fluorite CaF2: calculated and measured properties

TO phonon
- expt.: 259 cm⁻¹ (fluorite, single crystal, infrared)
- calculated, PBE0: 247 cm⁻¹
- calculated, vdW-DF3-opt2: 255 cm⁻¹
- calculated, r2SCAN-L: 259 cm⁻¹
- calculated, OFR2: 258 cm⁻¹
- calculated, DFT-PBEsol: 249 cm⁻¹
- calculated, DFT-PBE: 228 cm⁻¹
- calculated, DFT-HSE06: 245 cm⁻¹
- calculated, r2SCANh: 265 cm⁻¹
- calculated, revPBE: 205 cm⁻¹
- calculated, vdW-DF-cx: 250 cm⁻¹
- calculated, DFT-r2SCAN: 262 cm⁻¹
- calculated, SCAN: 268 cm⁻¹
- calculated, DFT (LDA): 278 cm⁻¹
- calculated, LAK: 275 cm⁻¹

Highest zone-center phonon (calculated without LO-TO splitting)
- expt.: 320 cm⁻¹ (fluorite, Raman spectroscopy)
- expt.: 323 cm⁻¹ (fluorite, single crystal, 300 K, Raman spectroscopy)
- calculated, DFT (LDA): 339.4 cm⁻¹
- calculated, DFT-PBE: 306.9 cm⁻¹
- calculated, rSCAN: 331.7 cm⁻¹
- calculated, PET-OMAD, harmonic, on a structure that the potential relaxed and DFT didn't: 317 cm⁻¹
- calculated, WC: 319.3 cm⁻¹
- calculated, DFT-HSE06: 318 cm⁻¹
- calculated, MS2: 322 cm⁻¹
- calculated, PBE0: 318 cm⁻¹
- calculated, PET-OMat, harmonic, on a structure that the potential relaxed and DFT didn't: 306 cm⁻¹
- calculated, SCAN: 333 cm⁻¹
- calculated, vdW-DF3-opt1: 328 cm⁻¹
- calculated, DFT-PBEsol: 319.5 cm⁻¹
- calculated, revTPSS: 314 cm⁻¹
- calculated, DFT-r2SCAN: 328 cm⁻¹

Direct gap
- expt.: 12.1 eV (smallest direct gap, far-UV reflectance)
- expt.: 11.7 eV (smallest direct gap, fluorite, single crystal, Γ15-Γ1 interband transition, above exciton peak, reflection spectra)
- calculated, DFT-HSE06: 9.72 eV
- calculated, PBEsol+D3: 7.52 eV
- calculated, revTPSS: 7.79 eV
- calculated, GW (G0W0@PBEsol): 10.95 eV
- calculated, mBJ: 10.23 eV
- calculated, GW (G0W0@LDA): 11.04 eV
- calculated, PBE0: 10.39 eV
- calculated, GW (G0W0@PBE): 10.93 eV
- calculated, DFT-PBEsol: 7.47 eV
- calculated, DFT-r2SCAN: 8.29 eV
- calculated, GW (G0W0@r2SCAN): 11.14 eV
- calculated, DFT (LDA): 7.33 eV
- calculated, SG4: 7.50 eV
- calculated, DD-r2SCANH: 12.97 eV